Formula	Space group	Case	Theory	Calculated minimum direct band gap [eV]	experiment
As1 Br1 Cd2	#122	-	r2SCAN+D3(BJ)	1.028	-
Al1 Ge1 O8 Sc3	#8	-	r²SCAN	4.062	-
potassium bismuth disulfide	#160	under 3 GPa	evGW0@PBEsol	2.524	KBiS2 (alloy, Fm-3m) at ambient pressure: band gap = 1.23 eV (diffuse reflectance)
Cd4 Mg3 Se2 Te5	#160	at the lattice parameters of Hg4Mg3Se2Te5	revPBE0	2.175	-
Cl7 Rb1 Sc2	#65	(001) biaxial strain, ε = +3%	DD-PBE0	5.041	-
hydrogen	#139	under 2 GPa	LDA	7.016	H2 (solid, P63/mmc) at ambient pressure: optical gap = 11.1 eV (solid hydrogen, absorption edge, approximate)
ordered AgTe0.25S1.75	#1	(001) biaxial strain, ε = +3.6%	TASK	2.014	-
trirutile zinc tantalate	-	uniaxially strained by -1.5% along [001]	HSE06	4.507	unstrained ZnTa2O6 (Pbcn): band gap = 4.36 eV
Sb4 Se7 Sn1	#164	-	r2SCAN+rVV10	0.170	-
H5 Ir1 Sr2	#107	uniaxially strained by +1.2% along [001]	DD-RSH-CAM	1.648	-
ordered Cd0.25Hg0.5Zn0.25Te0.25S0.75	#38	[010], [001] shear strain component = +6.75%	r2SCAN+D3(BJ)	0.379	-
O9 W2 Y2	#2	at the lattice parameters of La2W2O9	r2SCANh	4.232	-
2H-WTe2	P63/mmc	+2% uniaxial strain along [0001], other dimensions held	rev-vdW-DF2	1.026	-
ordered Rb0.5K1.5ZnAsH	#6	uniaxially strained by -2.4% along [001]	GW (G0W0@PBEsol)	2.714	-
La2HfO5	Cmcm	-	HSEsol+SOC	5.002	-
ordered Sn0.2Si0.8C	#119	-	BLYP	1.525	-